Simulation summary

formula	experimental value	functional	remark	result
reaction W(cyclo[CCHCHCHCHCH])* → W* + cyclo[CCHCHCHCHCH]* on Si-terminated tetragonal WSi2(112)	-	optB88-vdW//rev-vdW-DF2	the same calculation in rev-vdW-DF2 missed its lab check; only an estimate, as no saddle converged	forward activation barrier from the adsorbed reactant 1.72 eV
CsCl-type PdIn	a = 3.243 Å	DFT-PBEsol	-	a 3.2473 Å